At the DFT-LDA level, HfIr2Ga [I4/mmm] shows a DOS within ~0.2 eV of E_F of 0.225 states/eV per atom and an average Fermi velocity of 8.801 10⁵ m/s.

According to r²SCAN+SOC, RhZrTi4 [P4/mmm, tetragonal] (at the lattice parameters of Hf4ZrRh) has a DOS within ~0.2 eV of E_F of 1.139 states/eV per atom.

At the mBEEF level, Mg2Hf4CN [P-3m1] (on the lattice of Mg2Ti4CN) shows a theoretical band gap E_g of 0.00 eV.

According to hybrid DFT (HSE06), W (+2.25% [110] uniaxial strain, lateral dimensions fixed) has a theoretical band gap E_g of 0.00 eV. When unstrained W (Im-3m) is measured, the band gap is 0 eV (a metal, no gap).

According to DFT (PBEsol), Pt7PdGe2 [Cm, monoclinic] has a volume per atom of 15.8 Å³ per atom.

At the LAK level, Sr4Ga6O12Te [I-43m] (on the lattice of Sr4Al6O12Te) shows a theoretical direct gap E_g,dir of 2.849 eV.

According to optB86b-vdW+SOC, γ′-AlNi3 [Pm-3m, cubic] ((001) plane strained biaxially by +1.6%) has a DOS within ~0.2 eV of E_F of 0.944 states/eV per atom, a maximum spin magnetic moment on a single atom of 0.235 μ_B and a max. abs. orbital moment on a single atom of 0.015 μ_B. In the lab, unstrained AlNi3 (cubic Cu3Au type (L1_2), Pm-3m) shows an ordered moment of 0.075 μB (for Ni, magnetisation).

At the hybrid DFT (HSE06) level, thortveitite-type Sc2Ge2O7 ((100) plane strained biaxially by +1.5%) shows a distance from Ge to its farthest first-shell neighbor of 1.771 angstrom and an out-of-plane strain normal to (100) of -1.506 %.